Calculated properties

When ordered W0.5Mo0.5Te2 [P-6m2, hexagonal] is calculated with rev-vdW-DF2, the V/N is 25.4 Å³ per atom.
We ran PBE on GaAlBAs3 [P3m1, trigonal] (+0.8% biaxial strain in the (0001) plane) and found that its V/N is 20.6 Å³ per atom.
We ran PBEsol on Ni3Au3Sn2 [Pmm2] and found that its V/N is 15.6 Å³ per atom.
We ran PBEsol on Mg2HgIn2Pb [Pm, monoclinic] (-3% biaxial strain in the (010) plane) and found that its V/N is 23.5 Å³ per atom.
Experiment gives ZrO2 (Fm-3m) a volume of 10.99 Å³/atom (diffraction). When c-ZrO2 is calculated with MACE-MPA-0+D3(BJ) (machine-learned potential), the V/N is 11.3 Å³ per atom.
Experiment gives TaVO5 (Pnma) at ambient pressure a volume of 16.19 Å³/atom (diffraction). When TaVO5 [Pm] (at 6 GPa) is calculated with PBEsol, the V/N is 11.5 Å³ per atom.
When Ni3Zn3Ge2 [Pmm2, orthorhombic] is calculated with r2SCAN+rVV10, the V/N is 12.5 Å³ per atom.
We ran EAM (force field) on CoAg2Al3 [P3m1, trigonal] (-3% uniaxial strain along [1-100]) (remark: doubtful: it relaxed to a cell whose proportions differ from the given one's by over 8%) and found that its V/N is 15.7 Å³ per atom.
When TiRu3Al6 [Amm2, orthorhombic] (-1% biaxial strain in the (010) plane) is calculated with PET-MAD-S 1.6 (machine-learned potential), the V/N is 13.9 Å³ per atom.
In experiments on InN (P63mc), the volume is 15.39 Å³/atom (diffraction). When zinc-blende InN is calculated with PET-OMat-S (machine-learned potential), the V/N is 16.1 Å³ per atom.
When In2AlN2As [P3m1] is calculated with PBEsol, the V/N is 17.0 Å³ per atom.
We ran SevenNet-l3i5 (machine-learned potential) on CoNiGe4 [R-3m] (-0.5% uniaxial strain along [0001]) and found that its V/N is 14.9 Å³ per atom.
When CuPt-ordered InAs0.5Sb0.5 (+0.8% biaxial strain in the (11-20) plane) is calculated with LDA, the V/N is 31.2 Å³ per atom.
We ran MACE-MPA-0 (machine-learned potential) on ordered In0.25Al0.75N [P3m1, trigonal] (-1.5% biaxial strain in the (0001) plane) and found that its V/N is 11.6 Å³ per atom.
When AgCuIn4 [I422] is calculated with WC, the V/N is 20.7 Å³ per atom.
When AuLi2Cl3 [Cmcm, orthorhombic] is calculated with PBEsol, the V/N is 18.4 Å³ per atom.